Computed values

Calculations on CdZnSe2 (space group P-4m2) with PBE+D4+SOC yield a theoretical band gap of 0.69 eV. As measured, CdZnSe2 (alloy, F-43m) has a band gap of 2.1 eV (experimental value quoted from Adachi's 2009 compilation). Calculations on TiMoN2 (space group P-6m2) (+1% [0001] uniaxial strain) with LDA yield a theoretical band gap of 0.00 eV. Calculations on Y2Sc2InN5 (space group R3m) with PET-OMAD-S (machine-learned potential) yield a shear modulus (Hill average) of 111.5 GPa, a Young's modulus (Hill average) of 276.8 GPa, an elastic constant C11 of 340.9 GPa, an elastic constant C12 of 104.1 GPa, an elastic constant C13 of 92.65 GPa and an elastic constant C33 of 342.7 GPa. Calculations on MgZnO2 (space group P4/mmm) (+2% uniaxial strain along [100], other dimensions held) with LDA yield an energy relative to the unstrained cell of 3.493 meV/atom and a uniaxial stress, positive in tension of 6.369 GPa. With HSE06, we obtain for hafnium titanate (space group P21/m) a theoretical band gap of 4.86 eV. Experiment gives HfTiO4 (orthorhombic, Pbcn) an optical gap of 3.42 eV (film, annealed, indirect allowed transition, XPS Hf:Ti 0.38:0.62, optical absorption). With PET-OMat-S (machine-learned potential), we obtain for tetragonal PdO (space group P42/mmc) a shear modulus (Hill average) of 39.86 GPa, a Young's modulus (Hill average) of 110.3 GPa, an elastic constant C11 of 212.9 GPa, an elastic constant C12 of 90.61 GPa, an elastic constant C13 of 140.3 GPa and an elastic constant C33 of 309.9 GPa. Calculations on zirconium disulfide (space group P42/nmc) with PBEsol yield a formation energy of -1.42 eV/atom. Experiment gives ZrS2 (α, P-3m1) a formation enthalpy of -577.39 kJ/mol (298 K). Calculations on SbI3 (space group P-31m) with PBE+D3(BJ) yield a theoretical smallest direct gap of 1.737 eV. Experiment gives SbI3 (R-3) a band gap of 2.3 eV. Calculations on Hf6NbC4N3 (space group R3m) with vdW-DF-cx yield a density of states within about 0.4 eV of the Fermi level of 0.213 states/eV per atom. Calculations on Cd2Zn2S3Se (space group P3m1) (biaxially strained by +3% in the (0001) plane, cell otherwise fixed) with PBEsol (remark: doubtful) yield an energy relative to the unstrained cell of 16.28 meV/atom. With r2SCAN, we obtain for Si5Ge3Sn2 (space group R3m) a volume of 23.6 Å³/atom. With rSCAN, we obtain for Al2Mo (space group Fm-3m) (using the Al2Cu cell parameters) a density of states within about 0.2 eV of the Fermi level of 0.694 states/eV per atom, a mean Fermi velocity of 4.987 10⁵ m/s and a spin polarisation near the Fermi level of -23.11 %. With MACE-MPA-0 (machine-learned potential), we obtain for Na2AgNbO4 (space group P-6m2) (remark: without LO-TO splitting) a highest zone-center phonon frequency of 762 cm-1. Calculations on FePdNiPt (space group P4/mmm) ((001)-plane biaxial strain: +2.4%) with PBEsol yield a density of states within about 0.2 eV of the Fermi level of 0.959 states/eV per atom, a spin polarisation near the Fermi level of -55.43 %, a largest spin moment on one atom of 3.093 μB, an energy relative to the unstrained cell of 11.26 meV/atom and a mean in-plane stress, positive in tension of 5.436 GPa. Calculations on Cr4Ir7Sn6 (space group Im-3m) with PBE yield a volume of 17.8 Å³/atom. Calculations on cubic sodium tungstate (-1.5% [111] uniaxial strain) with r2SCAN (remark: doubtful) yield a mean electron effective mass of 5.08 m_e. Calculations on In2GaAlS6 (space group R3) with PBE (remark: doubtful: it includes the strain energy of another functional's geometry) yield a formation energy of -0.63 eV/atom. With SCAN, we obtain for Ag4PdNiSn2 (space group P-4m2) (shear strain of +3% between the [001] and [110] directions) (remark: doubtful: it includes the strain energy of another functional's geometry) an energy relative to the unstrained cell of 2.654 meV/atom. Calculations on Cd3Ga (space group R-3m) with PBEsol yield a formation energy of 0.04 eV/atom. Calculations on ZnSiSb2 (space group R3m) with PBE yield a lowest optical phonon at the zone centre (negative if imaginary) of 44.30 cm⁻¹. With optB88-vdW, we obtain for CsRbClI (space group P4mm) a bulk modulus of 11 GPa. Calculations on MgCdSSe (space group P3m1) with PBE yield a volume of 26.3 Å³/atom. With r2SCAN+rVV10, we obtain for zinc-blende SiGe a formation energy of 0.02 eV/atom. Calculations on GaB5P6 (space group Cm) with PBE+D3(BJ) yield a theoretical band gap of 0.15 eV. Calculations on zinc-blende GeC (space group F-43m) (+2% biaxial strain in the (001) plane) with PBEsol yield a volume of 12.2 Å³/atom. Calculations on tetragonal iron telluride with r2SCAN+rVV10 yield a density of states within about 0.2 eV of the Fermi level of 0.564 states/eV per atom, a mean Fermi velocity of 4.009 10⁵ m/s, a spin polarisation near the Fermi level of 25.56 % and a largest spin moment on one atom of 2.588 μB. When it is measured, the ordered moment is 2.3 μB (for Fe, approximate). Calculations on α-silicon nitride (space group P31c) ((0001)-plane biaxial strain: -2.25%) with PBEsol yield a mean electron effective mass of 0.70 m_e. In experiments on Si3N4 (amorphous), the electron mass is 0.5 m_e (film, approximate value). Calculations on La2Zn17 (space group R-3m) (+1.5% [1-100] uniaxial strain) with r2SCAN yield a density of states within about 0.4 eV of the Fermi level of 0.251 states/eV per atom. With PBEsol, we obtain for otavite (CdCO3) (space group R-3c) (-1.5% biaxial strain in the (10-10) plane) a hole mass (harmonic mean over directions) of 1.614 m_e. With PBEsol, we obtain for FeB-type LaSi (space group Pnma) a formation energy of -0.78 eV/atom. In the lab, it shows a formation enthalpy of -130 kJ/mol (298 K). Calculations on YScGa2O6 (space group P21/c) with PBEsol yield a lattice constant a of 5.306 Å, a lattice constant b of 5.292 Å, a lattice constant c of 9.730 Å, a density of 5.273 g/cm³, a mean distance to the nearest neighbour of 1.912 Å and a β of the conventional cell of 121.6 °. Calculations on Mg4SnGeSi2N8 (space group P1) (+0.75% [100] uniaxial strain) with PBE yield a longest distance from Sn to its first shell of neighbours of 2.085 Å and a mean transverse strain of -0.166 %.